Simulation summary

PBEsol run on monoclinic As2 Fe1 Pd1 Se2 [P2₁] finished: volume = 16.7 Å³/atom
PBE run on tetragonal Ca1 O6 Pb1 Ru1 Ti1 [I4̄] finished: volume = 12.1 Å³/atom
r²SCAN+D3(BJ) run on tetragonal As1 Bi1 In2 [P4mm] finished: volume = 27.6 Å³/atom
SevenNet-l3i5 (machine-learned potential) run on rock-salt sodium bromide finished: volume = 27.5 Å³/atom; vs measured: volume 26.64 Å³/atom (diffraction)
SevenNet-0 (machine-learned potential) run on trigonal Al1 Ga1 N1 P1 [P3m1] finished: volume = 16.2 Å³/atom
PBEsol run on tetragonal As1 In3 P2 [I4̄m2] finished: volume = 26.2 Å³/atom
PET-MAD-S 1.6 (machine-learned potential) run on NaZn2Ga2 [I4/mmm] finished: volume = 18.5 Å³/atom
PBE run on orthorhombic ordered Sn₀.₅Ge₀.₅O₂ [Immm] finished: volume = 11.2 Å³/atom
PBEsol run on tetragonal La1 O8 Si2 Ta1 [I4̄m2] finished: volume = 11.8 Å³/atom
MACE-MPA-0 (machine-learned potential) run on monoclinic ordered ZrSi₁.₂₅Ge₀.₇₅ [Cm] finished: volume = 17.2 Å³/atom
r2SCAN run on orthorhombic Ga1 In2 La3 Pt3 [Amm2] finished: volume = 23.3 Å³/atom
LDA run on tetradymite-type Sb2SeTe2 [R-3m] finished: volume = 29.5 Å³/atom; vs measured: volume 30.32 Å³/atom (302 K, diffraction)
SevenNet-0 (machine-learned potential) run on rhombohedral lanthanum oxyfluoride [R3̄m] finished: volume = 16.2 Å³/atom; vs measured: volume 15.96 Å³/atom (diffraction)
PET-MAD-S 1.6 (machine-learned potential) run on hexagonal N2 Nb1 Zr1 [P6̄m2] finished: volume = 11.3 Å³/atom
EAM (force field) run on monoclinic Ag1 Al2 Ni1 [C2/m] (remark: doubtful: it relaxed to a cell whose proportions differ from the given one's by over 8%) finished: volume = 15.5 Å³/atom
PET-OMat-S+D3(BJ) (machine-learned potential) run on triclinic Al4 As1 Ga1 Sb4 [P1] finished: volume = 27.7 Å³/atom
r2SCAN run on Sr2Sb2BiP [Imma] finished: volume = 32.8 Å³/atom
rev-vdW-DF2 run on monoclinic As1 Mn2 P1 S6 [Cm] finished: volume = 20.0 Å³/atom
PBE run on InGaBi2 [R-3m] finished: volume = 29.1 Å³/atom
PBEsol run on rhombohedral Al8 As1 P3 Sb4 [R3m] finished: volume = 25.0 Å³/atom
PBEsol run on orthorhombic Br1 Cs1 I5 Rb1 Si1 [Imm2] finished: volume = 38.6 Å³/atom
PBEsol run on tetragonal Ag2 Cs2 Te4 Ti1 [P4₂/mcm] finished: volume = 34.2 Å³/atom
PBEsol run on Al5PAs4 [I-4] finished: volume = 22.4 Å³/atom
PBE+D3(BJ) run on Ta2Mo2S5Se3 [Pm] finished: volume = 19.0 Å³/atom